Calculated properties

Formula & Symmetry & Case & Functional & Remark & Average volume per atom [Å3/atom] & measured \\
\hline
Lu-123 (LuBa2Cu3O7) & - & - & MACE-MPA-0 (machine-learned potential) & - & 13.5 & - \\
orthorhombic scandium(III) selenide (Sc2Se3) & No. 62 & (100) biaxial strain, ε = -1% & r2SCAN & - & 21.1 & - \\
B2 TiAl & Pm-3m & - & PBE & - & 16.2 & - \\
rhombohedral PtNi3Zn4 & No. 146 & - & PBE & - & 13.2 & - \\
trigonal Cd3PSb & No. 156 & 2 GPa & PBEsol & - & 22.9 & - \\
tetragonal LiMnAs & No. 129 & (001) biaxial strain, ε = +1% & PET-OMat-S (machine-learned potential) & - & 15.9 & unstrained LiMnAs (P4/nmm): volume 18.72 Å³/atom (diffraction) \\
alarsite (aluminium arsenate) & - & (0001) biaxial strain, ε = +1% & PET-OMat-S (machine-learned potential) & - & 14.8 & unstrained AlAsO4 (P3121): volume 13.63 Å³/atom (293 K, diffraction) \\
tetragonal tantalum tetratelluride (TaTe4) & No. 124 & - & vdW-DF-cx & - & 29.2 & TaTe4 (P4cc): volume 28.89 Å³/atom (diffraction) \\
spinel Lu2MnS4 & - & uniaxial strain ε = +1% along [110] & PET-OMat-S+D3(BJ) (machine-learned potential) & - & 22.4 & unstrained Lu2MnS4 (Fd-3m): volume 23.26 Å³/atom (diffraction) \\
tetragonal BTO & - & - & SevenNet-0 (machine-learned potential) & - & 13.6 & volume 12.85 Å³/atom (diffraction) \\
tetragonal carbon dioxide (CO2) & No. 136 & - & PET-OMAD-S (machine-learned potential) & doubtful: it relaxed to a cell whose proportions differ from the given one's by over 8% & 10.4 & CO2 (Pa-3): volume 14.82 Å³/atom (150 K, diffraction) \\
tetragonal Hf4NbN5 & No. 139 & - & MACE-MPA-0 (machine-learned potential) & - & 11.5 & - \\
SnO2 & P63/mmc & - & PET-OMat-S (machine-learned potential) & - & 29.4 & SnO2 (P42/mnm): volume 11.92 Å³/atom (diffraction) \\
pyrite-type germania & - & 3 GPa & PBEsol & - & 8.6 & GeO2 (P42/mnm) at ambient pressure: volume 9.21 Å³/atom (diffraction) \\
monoclinic TaPtS4 & No. 10 & - & PBE+D3(BJ) & - & 19.1 & - \\
monoclinic La2YLuO6 & No. 6 & - & SevenNet-0 (machine-learned potential) & - & 14.9 & - \\
cubic NiCu2Al & No. 216 & 6 GPa & WC & - & 11.3 & - \\
anatase titania & - & - & PBE & - & 11.7 & volume 11.36 Å³/atom (diffraction) \\
monoclinic HfTiNb2N4 & No. 10 & uniaxial strain ε = -0.5% along [001] & PBEsol & - & 10.4 & - \\
tetragonal GeSc2Te4 & No. 119 & - & PBEsol & - & 28.5 & - \\
hexagonal ordered W0.25Mo0.75S2 & No. 187 & - & GFN1-xTB (tight binding) & doubtful: it relaxed to a cell whose proportions differ from the given one's by over 8% & 17.6 & - \\
hexagonal copper scandium oxide (CuScO2) & No. 187 & - & LDA & - & 11.6 & CuScO2 (P63/mmc): volume 12.79 Å³/atom (300 K, diffraction) \\
hexagonal VNb2CN2 & No. 187 & - & MACE-MPA-0 (machine-learned potential) & - & 10.4 & - \\
Ba2TiNbO6 & P4/mmm & +1% biaxial strain in the (001) plane & PBE & - & 13.7 & - \\
Cu2Ga2S3Se & C2 & - & PBEsol & - & 19.3 & - \\
tetragonal ordered Sc0.5Al0.5N & No. 123 & - & PBEsol & - & 9.9 & - \\
trigonal CdZnSSe & No. 156 & (0001) biaxial strain, ε = -2% & Stillinger-Weber (force field) & - & 22.8 & - \\
tetragonal Pb2TiSnO6 & No. 123 & - & LDA & - & 12.5 & - \\
half-Heusler lithium zinc phosphide & - & - & MACE-MPA-0 (machine-learned potential) & - & 15.9 & volume 16.08 Å³/atom (diffraction) \\
rhombohedral GeSiCSn & No. 160 & - & PBE & - & 19.1 & - \\
trigonal Ga5AlN6 & No. 156 & - & PET-MAD-S 1.6 (machine-learned potential) & - & 11.2 & - \\
Zn3CTe & Pmmm & - & PET-OMAD-S (machine-learned potential) & - & 17.1 & - \\